First-principles data

TiBiAl2O6 (R3, no. 146) | MACE-MPA-0 (machine-learned potential) | V/N: 11 Å3/atom
PdNi3GeSi3 (Pm, no. 6) | MACE-MPA-0 (machine-learned potential) | V/N: 13 Å3/atom
ordered Cu2S0.5Se0.5 (Amm2, no. 38) | SevenNet-l3i5 (machine-learned potential) | V/N: 18 Å3/atom
face-centered cubic elemental barium | PET-OMat-S (machine-learned potential) | V/N: 65 Å3/atom [experimental value: Ba (Im-3m): volume 63.44 Å³/atom (300 K, diffraction)]
ZrSi3CGe3 (Pmm2, no. 25) | PBEsol | V/N: 19 Å3/atom
Sn3SiGe2 (Imm2), +1% biaxial strain in the (001) plane | LDA | V/N: 27 Å3/atom
ordered Sc0.625In0.25Ga0.125N (Cm, no. 8) | PBEsol | V/N: 11 Å3/atom
B5N2Sb2As (C2, no. 5) | PBEsol | V/N: 11 Å3/atom
zirconium(IV) silicate (F-43m, no. 216) | LDA | V/N: 23 Å3/atom [experimental value: ZrSiO4 (I41/amd): volume 10.94 Å³/atom (diffraction)]
MgO2 (R-3m) | PBE | V/N: 10 Å3/atom
CaSn2ZnO4 (I4mm, no. 107), (001) plane strained biaxially by -1% | PBE+D3(BJ) | V/N: 17 Å3/atom
Ta2VC3 (Immm) | PBE | V/N: 11 Å3/atom
Au2AlSn (P-6m2, no. 187), -0.75% uniaxial strain parallel to [0001] | SCAN | V/N: 20 Å3/atom
MnRuPtGa (F-43m) | PET-OMat-S (machine-learned potential) | V/N: 14 Å3/atom
Sc3RuIr2P3 (Amm2), +1% biaxial strain in the (010) plane | PBEsol | V/N: 15 Å3/atom
La2YLuO6 (Pm, no. 6) | MACE-MPA-0 (machine-learned potential) | V/N: 15 Å3/atom